DFT results

ordered W0.25Mo0.75Te2 [Pmm2, No. 25], -1% uniaxial deformation along [100] / rev-vdW-DF2 / lattice constant a: 3.499 Å / lattice constant b: 14.10 Å / lattice constant c: 6.136 Å / density: 8.186 g/cm³ / mean distance to the nearest neighbour: 2.728 Å / shortest distance from Te to its first shell of neighbours: 2.726 Å
Cs2Mn3PbF12 [R-3m, No. 166] / PBE+U / lattice constant a: 7.880 Å / lattice constant c: 18.12 Å
TaVWN3 [Amm2, No. 38], -2.4% uniaxial deformation along [001] / r²SCAN / lattice constant a: 2.819 Å / lattice constant b: 2.881 Å / lattice constant c: 14.45 Å / density: 12.96 g/cm³ / mean distance to the nearest neighbour: 2.134 Å / shortest distance from Ta to its first shell of neighbours: 2.137 Å
Mg2Cd4ZnHgTe8 [Imm2], -1% biaxial strain in the (001) plane / GGA-PBE / lattice constant a: 9.157 Å / lattice constant b: 9.163 Å / lattice constant c: 13.23 Å / density: 5.339 g/cm³ / mean distance to the nearest neighbour: 2.785 Å / shortest distance from Te to its first shell of neighbours: 2.712 Å
Si4Ge3C [P-43m, No. 215], -1.5% uniaxial deformation along [111] / GGA-PBE / lattice constant a: 5.282 Å / density: 3.857 g/cm³ / mean distance to the nearest neighbour: 2.156 Å / shortest distance from C to its first shell of neighbours: 2.014 Å / longest distance from C to its first shell of neighbours: 2.031 Å / mean transverse strain: 0.276 %
LuMn6GaGe5 [P6mm, No. 183] / GGA-PBE / lattice constant a: 5.156 Å / lattice constant c: 8.132 Å
CuInAl4S8 [R3m, No. 160], biaxially strained by -0.5% in the (11-20) plane / GGA-PBE / lattice constant a: 7.154 Å / lattice constant c: 17.69 Å / density: 3.433 g/cm³ / mean distance to the nearest neighbour: 2.339 Å / shortest distance from Al to its first shell of neighbours: 2.310 Å / longest distance from Al to its first shell of neighbours: 2.562 Å
HfTi2NiSi4 [Pm] / r²SCAN / lattice constant a: 4.915 Å / lattice constant b: 3.694 Å / lattice constant c: 6.789 Å / density: 6.086 g/cm³ / mean distance to the nearest neighbour: 2.412 Å / β of the conventional cell: 99.71 °
Nb2MoO6 [P42/mnm, No. 136], -2.25% uniaxial deformation along [001] / r²SCAN / lattice constant a: 4.955 Å / lattice constant c: 8.390 Å / density: 6.091 g/cm³ / mean distance to the nearest neighbour: 2.014 Å / shortest distance from Mo to its first shell of neighbours: 2.052 Å / longest distance from Mo to its first shell of neighbours: 2.099 Å
SnSi7 [P3m1], +3.6% uniaxial strain along [0001] / r²SCAN / lattice constant a: 3.903 Å / lattice constant c: 13.51 Å / density: 2.937 g/cm³ / mean distance to the nearest neighbour: 2.413 Å / shortest distance from Si to its first shell of neighbours: 2.395 Å / longest distance from Si to its first shell of neighbours: 2.672 Å
NiRhAl2 [P4/mmm, No. 123], 12 GPa / GGA-PBEsol / lattice constant a: 2.880 Å / lattice constant c: 5.692 Å / density: 7.580 g/cm³ / mean distance to the nearest neighbour: 2.466 Å / mean distance from the Ni site to its 8 nearest neighbours: 2.446 Å
CdHgZnS3 [P3m1] / r²SCAN / lattice constant a: 4.039 Å / lattice constant c: 20.07 Å / density: 5.560 g/cm³ / mean distance to the nearest neighbour: 2.442 Å
BaCrSb2 [I4/mmm, No. 139], 6 GPa / GGA-PBEsol / lattice constant a: 4.180 Å / lattice constant c: 23.68 Å / density: 6.949 g/cm³ / mean distance to the nearest neighbour: 2.897 Å / shortest distance from Ba to its first shell of neighbours: 3.349 Å / longest distance from Ba to its first shell of neighbours: 4.180 Å
PdNiAu2Sn4 [P-3m1, No. 164], biaxially strained by +2.4% in the (0001) plane / GGA-PBEsol / lattice constant a: 4.227 Å / lattice constant c: 10.61 Å / density: 10.46 g/cm³ / mean distance to the nearest neighbour: 2.661 Å / shortest distance from Sn to its first shell of neighbours: 2.675 Å / longest distance from Sn to its first shell of neighbours: 2.849 Å
cristobalite-like GeSe2 [I-42d] / rVV10 / lattice constant a: 5.710 Å / lattice constant c: 10.17 Å / density: 4.620 g/cm³ / mean distance to the nearest neighbour: 2.425 Å / shortest distance from Ge to another atom: 2.425 Å; vs observed: a = 5.731, c = 9.691 Å (powder X-ray diffraction); GeSe2 (orthorhombic): density 4.345 g/cm³
ordered Si0.5Ge0.25Sn0.25 [P-4m2, No. 115], biaxially strained by +1% in the (001) plane / GGA-PBEsol / lattice constant a: 4.116 Å / lattice constant c: 5.734 Å / density: 4.232 g/cm³ / mean distance to the nearest neighbour: 2.479 Å / shortest distance from Si to its first shell of neighbours: 2.448 Å / longest distance from Si to its first shell of neighbours: 2.570 Å
Y2Sc2Al3N7 [R-3m, No. 166], biaxially strained by +2.4% in the (0001) plane / GGA-PBE / lattice constant a: 3.239 Å / lattice constant c: 53.37 Å / density: 4.589 g/cm³ / mean distance to the nearest neighbour: 2.234 Å / shortest distance from Sc to its first shell of neighbours: 2.270 Å / longest distance from Sc to its first shell of neighbours: 2.280 Å
ordered Zr0.5Ti0.5O2 [I-4m2, No. 119] / GGA-PBEsol / lattice constant a: 3.883 Å / lattice constant c: 10.12 Å / density: 4.418 g/cm³ / mean distance to the nearest neighbour: 1.980 Å; vs observed: Zr0.5Ti0.5O2 (orthorhombic, Pbcn): density 5.06 g/cm³
Ge2SSe [Pmn21] / rVV10 / lattice constant a: 3.834 Å / lattice constant b: 11.02 Å / lattice constant c: 4.481 Å / density: 4.495 g/cm³ / mean distance to the nearest neighbour: 2.539 Å
SrTm2Fe6As6 [Immm] / GGA-PBE / lattice constant a: 3.983 Å / lattice constant b: 10.16 Å / lattice constant c: 11.98 Å
WZ indium monoarsenide / GGA-PBE / lattice constant a: 4.368 Å / lattice constant c: 7.176 Å / density: 5.314 g/cm³ / mean distance to the nearest neighbour: 2.678 Å / shortest distance from As to its first shell of neighbours: 2.678 Å / longest distance from As to its first shell of neighbours: 2.687 Å; vs observed: a = 4.274 Å (wurtzite); InAs (F-43m): density 5.655 g/cm³ (single crystal, 293 K)
V3Mn3Sn2 [Amm2, No. 38] / GGA-PBEsol / lattice constant a: 4.354 Å / lattice constant b: 5.530 Å / lattice constant c: 9.412 Å / density: 8.135 g/cm³ / mean distance to the nearest neighbour: 2.430 Å / shortest distance from Mn to its first shell of neighbours: 2.320 Å
Te3MoO12 [R-3, No. 148], biaxially strained by +0.5% in the (0001) plane / GGA-PBE / lattice constant a: 10.54 Å / lattice constant c: 6.403 Å / density: 5.425 g/cm³ / mean distance to the nearest neighbour: 1.927 Å / shortest distance from Mo to its first shell of neighbours: 1.908 Å / longest distance from Mo to its first shell of neighbours: 1.908 Å
Zn3S2Se [P3m1, No. 156], biaxially strained by +1% in the (0001) plane / GGA-PBEsol / lattice constant a: 3.887 Å / lattice constant c: 18.79 Å / density: 4.583 g/cm³ / mean distance to the nearest neighbour: 2.348 Å / shortest distance from S to its first shell of neighbours: 2.316 Å / longest distance from S to its first shell of neighbours: 2.357 Å
TiReSe4 [P-6m2, No. 187] / PBE+D3(BJ) / lattice constant a: 3.395 Å / lattice constant c: 12.17 Å / density: 7.517 g/cm³ / mean distance to the nearest neighbour: 2.535 Å
Pb2HfTiO6 [P4/mmm] / GGA-PBEsol / lattice constant a: 4.041 Å / lattice constant c: 7.991 Å / density: 9.378 g/cm³ / mean distance to the nearest neighbour: 2.136 Å / shortest distance from Pb to another atom: 2.770 Å
InGaAl4N6 [Cm, No. 8] / GGA-PBEsol / lattice constant a: 11.74 Å / lattice constant b: 3.183 Å / lattice constant c: 7.567 Å / density: 4.575 g/cm³ / mean distance to the nearest neighbour: 1.910 Å / β of the conventional cell: 104.9 °
CrReS6 [P4/m], at 10 GPa / GGA-PBEsol / lattice constant a: 5.684 Å / lattice constant c: 4.367 Å / density: 5.068 g/cm³ / mean distance to the nearest neighbour: 2.110 Å / shortest distance from Re to its first shell of neighbours: 2.183 Å / longest distance from Re to its first shell of neighbours: 2.290 Å
CoNi3Al4 [Im-3m] / GGA-PBEsol / lattice constant a: 5.710 Å / density: 6.118 g/cm³ / mean distance to the nearest neighbour: 2.472 Å / shortest distance from Ni to its first shell of neighbours: 2.472 Å / longest distance from Ni to its first shell of neighbours: 2.472 Å
Nb2VN3 [Pmn21, No. 31] / GGA-PBE / lattice constant a: 2.906 Å / lattice constant b: 8.424 Å / lattice constant c: 5.014 Å / density: 7.544 g/cm³ / mean distance to the nearest neighbour: 2.155 Å
NdPrCo10 [Pmmm] / GGA-PBE / lattice constant a: 3.932 Å / lattice constant b: 5.027 Å / lattice constant c: 8.713 Å
La2Li3Ag [R-3m, No. 166] / GGA-PBEsol / lattice constant a: 5.577 Å / lattice constant c: 15.34 Å / density: 4.900 g/cm³ / mean distance to the nearest neighbour: 2.988 Å